At the PBE+U level, K3Fe2CoF9 [P4/mmm] shows an a of 4.183 angstrom and a length of lattice vector c of 12.40 angstrom.

According to DFT-PBEsol, CoNiGeSi [P21] ((001) plane strained biaxially by -1%) has an a of 4.460 angstrom, a unit-cell parameter b of 4.480 angstrom, a length of lattice vector c of 4.570 angstrom, a mass density of 7.942 g/cm^3, an avg. NN distance rNN of 2.324 angstrom and a shortest bond length from Co to its first coordination sphere of 2.291 angstrom.

At the DFT-PBE level, Zr6Fe7In16 [I4/mmm] shows an a of 9.380 angstrom and a length of lattice vector c of 13.12 angstrom.

According to DFT-PBEsol, ordered Hf0.5Zr0.25Ti0.25O2 [Pm] has an a of 5.708 angstrom, a unit-cell parameter b of 3.398 angstrom, a length of lattice vector c of 7.290 angstrom, a mass density of 7.790 g/cm^3, an avg. NN distance rNN of 2.021 angstrom and an angle β between the conventional lattice vectors a and c of 109.8 deg.

At the DFT-r2SCAN level, YScIn2N4 [R-3m] ([11-20] axis strained uniaxially by -4.5%) shows an a of 3.338 angstrom, a length of lattice vector c of 32.11 angstrom, a mass density of 6.959 g/cm^3, an avg. NN distance rNN of 2.275 angstrom, a shortest bond length from In to its first coordination sphere of 2.290 angstrom and a maximum first-shell In–neighbour separation r_max of 2.421 angstrom.

According to DFT-PBEsol, ordered PbSe0.5Te0.5 [P4/mmm] has an a of 4.445 angstrom, a length of lattice vector c of 6.287 angstrom, a mass density of 8.302 g/cm^3 and an avg. NN distance rNN of 3.143 angstrom.

At the DFT-PBE level, HfPtSi2 [Pmn21] ((001) plane strained biaxially by -1.2%) shows an a of 4.054 angstrom, a unit-cell parameter b of 5.701 angstrom, a length of lattice vector c of 5.365 angstrom, a mass density of 11.51 g/cm^3, an avg. NN distance rNN of 2.573 angstrom and a shortest bond length from Pt to its first coordination sphere of 2.512 angstrom.

According to PBE+U, GdTiFe11 [Imm2] has an a of 4.711 angstrom, a unit-cell parameter b of 8.488 angstrom and a length of lattice vector c of 8.518 angstrom.

According to DFT-PBE, ordered Hf0.5Zr0.25Ti0.25N [Pmm2] ((001) plane strained biaxially by -2%) has an a of 3.121 angstrom, a unit-cell parameter b of 4.403 angstrom, a length of lattice vector c of 6.446 angstrom, a mass density of 10.35 g/cm^3, an avg. NN distance rNN of 2.196 angstrom and a shortest bond length from N to its first coordination sphere of 2.180 angstrom.

According to DFT-PBEsol, KZn2BO3Cl2 [R32] has an a of 4.955 angstrom, a length of lattice vector c of 25.81 angstrom, a mass density of 2.720 g/cm^3, an avg. NN distance rNN of 1.893 angstrom, a shortest bond length from O to its first coordination sphere of 1.377 angstrom and a maximum first-shell O–neighbour separation r_max of 1.377 angstrom. Measurements on it find a = 4.962, c = 26.386 Å (293 K, X-ray diffraction).

At the DFT-PBE level, MgFeO3 [R-3] ((0001) plane strained biaxially by -1%) shows an a of 4.904 angstrom, a length of lattice vector c of 13.85 angstrom, a mass density of 4.426 g/cm^3, an avg. NN distance rNN of 1.909 angstrom, a shortest bond length from Fe to its first coordination sphere of 1.883 angstrom and a maximum first-shell Fe–neighbour separation r_max of 1.894 angstrom.

At the DFT-r2SCAN level, Bi2RuFeO6 [R3] (+0.8% uniaxial strain along [0001]) shows an a of 5.616 angstrom, a length of lattice vector c of 13.82 angstrom, a mass density of 8.850 g/cm^3, an avg. NN distance rNN of 2.078 angstrom, a shortest bond length from Fe to its first coordination sphere of 1.974 angstrom and a maximum first-shell Fe–neighbour separation r_max of 2.127 angstrom.

According to DFT-PBEsol, ordered BaZr0.5Ti0.5O3 [Pmm2] ((001) plane strained biaxially by -3%) has an a of 3.979 angstrom, a unit-cell parameter b of 7.866 angstrom, a length of lattice vector c of 4.309 angstrom, a mass density of 6.275 g/cm^3, an avg. NN distance rNN of 2.099 angstrom and a shortest bond length from Ti to its first coordination sphere of 1.810 angstrom.

According to DFT-PBEsol, LaIr3GeSi [P6/mmm] has an a of 5.600 angstrom, a length of lattice vector c of 7.511 angstrom, a mass density of 13.29 g/cm^3 and an avg. NN distance rNN of 2.580 angstrom.

At the DFT-PBEsol level, Ga3As2Sb [P3m1] shows an a of 4.113 angstrom, a length of lattice vector c of 10.08 angstrom, a mass density of 5.407 g/cm^3 and an avg. NN distance rNN of 2.479 angstrom.

According to DFT-PBEsol, Ti4AgCu3 [Amm2] (+1% biaxial strain in the (001) plane) has an a of 3.142 angstrom, a unit-cell parameter b of 6.314 angstrom, a length of lattice vector c of 11.77 angstrom, a mass density of 6.967 g/cm^3, an avg. NN distance rNN of 2.604 angstrom and a shortest bond length from Ag to its first coordination sphere of 2.672 angstrom.

According to DFT-PBEsol, TaSbO5 [P2/m] (+2.4% biaxial strain in the (001) plane) has an a of 6.408 angstrom, a unit-cell parameter b of 3.868 angstrom, a length of lattice vector c of 7.195 angstrom, a mass density of 7.139 g/cm^3, an avg. NN distance rNN of 1.965 angstrom and a shortest bond length from Sb to its first coordination sphere of 1.950 angstrom.

According to DFT-PBE, lead metastannate (PbSnO3) [Amm2] has an a of 4.119 angstrom, a unit-cell parameter b of 5.851 angstrom, a length of lattice vector c of 5.910 angstrom, a mass density of 8.718 g/cm^3, an avg. NN distance rNN of 2.121 angstrom and a shortest bond length from Sn to its first coordination sphere of 2.041 angstrom. Experimentally, PbSnO3 (phase not stated) has a density of 8.1 g/cm³.

According to DFT-PBEsol, MoVN2 [P4/mmm] has an a of 2.969 angstrom, a length of lattice vector c of 4.196 angstrom, a mass density of 7.851 g/cm^3, an avg. NN distance rNN of 2.098 angstrom, a shortest bond length from V to its first coordination sphere of 2.098 angstrom and a maximum first-shell V–neighbour separation r_max of 2.099 angstrom.

At the DFT-r2SCAN level, WTiO4 [I-4m2] shows an a of 3.911 angstrom, a length of lattice vector c of 8.638 angstrom, a mass density of 7.433 g/cm^3, an avg. NN distance rNN of 1.957 angstrom, a shortest bond length from Ti to its first coordination sphere of 1.958 angstrom and a maximum first-shell Ti–neighbour separation r_max of 2.102 angstrom.

According to DFT-PBE, ordered Mg0.5Zn0.5O [P4/mmm] has an a of 3.040 angstrom, a length of lattice vector c of 4.290 angstrom, a mass density of 5.096 g/cm^3, an avg. NN distance rNN of 2.145 angstrom, a shortest bond length from Zn to its first coordination sphere of 2.145 angstrom and a maximum first-shell Zn–neighbour separation r_max of 2.150 angstrom.

At the DFT-PBE level, TiNb2TaC4 [P2/m] shows an a of 5.440 angstrom, a unit-cell parameter b of 3.143 angstrom, a length of lattice vector c of 5.451 angstrom, a mass density of 8.743 g/cm^3, an avg. NN distance rNN of 2.213 angstrom and an angle β between the conventional lattice vectors a and c of 109.5 deg.

At the DFT-PBEsol level, Ti2Co12P7 [P-6] shows an a of 8.751 angstrom, a length of lattice vector c of 3.444 angstrom, a mass density of 7.413 g/cm^3 and an avg. NN distance rNN of 2.191 angstrom.

According to DFT-PBEsol, RuIrCo [P3m1] ([11-20] axis strained uniaxially by +1%) has an a of 2.643 angstrom, a length of lattice vector c of 6.316 angstrom, a mass density of 15.21 g/cm^3, an avg. NN distance rNN of 2.555 angstrom, a shortest bond length from Ru to its first coordination sphere of 2.537 angstrom and a maximum first-shell Ru–neighbour separation r_max of 2.682 angstrom.